Simulation summary

Compound	Space group	Functional	Result	observed
perovskite potassium trifluoronickelate	-	revTPSS	cell parameter a 4.018 Å	a = 4.012 Å (perovskite, cubic or pseudocubic cell)
Sc5Sn3	P63/mcm	vdW-DF2	cell parameter a 8.579 Å; c lattice constant 6.218 Å	a = 8.35, c = 6.055 Å (diffraction)
YbAl2	Fd-3m	AM05	cell parameter a 7.780 Å	a = 7.884 Å (powder XRD)
delta-diyttrium trisulfide	-	vdW-DF-cx	cell parameter a 10.135 Å; b-axis length 3.985 Å; c lattice constant 17.440 Å; β 98.77 deg	-
SrIn2As2	P63/mmc	vdW-DF3-opt2	cell parameter a 4.262 Å; c lattice constant 18.101 Å	a = 4.215, c = 18.067 Å (hexagonal)
orthorhombic elemental iodine	-	PBE+D3	cell parameter a 7.347 Å; b-axis length 4.484 Å; c lattice constant 9.647 Å	a = 4.79 Å (oC8, on the paper's own axes)
C14 ScOs₂	-	optB88-vdW	cell parameter a 5.218 Å; c lattice constant 8.521 Å	a = 5.179, c = 8.484 Å (hexagonal Laves C14, MgZn2-type, 300 K, powder XRD)
zinc orthosilicate	R3̄	r²SCAN0	cell parameter a 13.878 Å; c lattice constant 9.254 Å	a = 13.94, c = 9.309 Å (willemite (phenacite type), 298 K, X-ray diffraction)
L12 ZrRh₃	-	r²SCAN+D4	cell parameter a 3.919 Å	a = 3.927 Å (Cu3Au type)
NaCl-type calcium monoselenide	-	r²SCAN0	cell parameter a 5.935 Å	a = 5.91 Å (host lattice for dilute Eu2+ doping)
rock-salt zirconium(IV) carbide	Fm3̄m	PBE+D3	cell parameter a 4.673 Å	a = 4.698 Å (face-centred cubic)
Cs₂AgF₄	Cmce	r²SCAN+D4	cell parameter a 14.281 Å; b-axis length 6.423 Å; c lattice constant 6.422 Å	-